{"formula": "La3Y4S8", "sg": "C2/m", "xc": "r²SCAN", "lightness (L*)": 46, "a* value": 19, "b* (CIELAB color)": 20, "CIELAB chroma C*": 28}
{"formula": "KZnB3O6", "sg": "P-1", "xc": "r2SCAN with spin–orbit coupling", "valence-band spin-splitting energy [meV]": 0.00, "k-linear spin-splitting coefficient of the valence band [eV Å]": 0.00, "spin splitting of the conduction band [meV]": 0.00, "spin-splitting strength α in the conduction band [eV Å]": 0.00}
{"formula": "Sr2Pd4AgSb3", "sg": "P-4m2", "xc": "r²SCAN", "mean atoms-in-molecules (AIM) basin volume for Sr [Å3]": 19.4, "mean atoms-in-molecules (AIM) basin volume for Pd [Å3]": 22.5, "mean atoms-in-molecules (AIM) basin volume for Ag [Å3]": 20.8, "mean atoms-in-molecules (AIM) basin volume for Sb [Å3]": 26.2}
{"formula": "TiSi2", "sg": "Pnma", "xc": "r²SCAN", "G [GPa]": 97.1, "Young modulus [GPa]": 230, "Poisson's ratio σ": 0.18, "mass per unit volume [g/cc]": 3.99, "bulk modulus B [GPa]": 118, "universal anisotropy index A^U": 0.72, "measured": "TiSi2 (Fddd): shear modulus 116.9 GPa (single crystal, Hill average of Nakamura's measured elastic constants), Poisson's ratio 0.24, density 4.13 g/cm³ (pycnometry), bulk modulus 148.9 GPa (single crystal, Hill average of Nakamura's measured elastic constants); TiSi2 (orthorhombic, Fddd): Young's modulus 270 GPa"}
{"formula": "Pb2CdBr6", "sg": "P-3", "xc": "r2SCAN shifted to the HSE06 gap with spin–orbit coupling", "long-wavelength refractive index": 2.23, "high-frequency relative permittivity": 4.95, "RI at 589 nm": 2.35, "optical anisotropy Δn in the long-wavelength limit": 0.106, "birefringence Δn at 589 nm": 0.132, "ν_d": 13}
{"formula": "Ba2GdAmO6", "sg": "Fm-3m", "xc": "r²SCAN", "magnetization M [μB per atom]": 0.00}
{"formula": "Sc4GaGeO", "sg": "Cmcm", "xc": "r²SCAN", "ΔH_f [eV per atom]": -1.43}
{"formula": "Na3Cd2ZrO6", "sg": "C2/m", "xc": "HSE06", "calculated band gap [eV]": 0.19}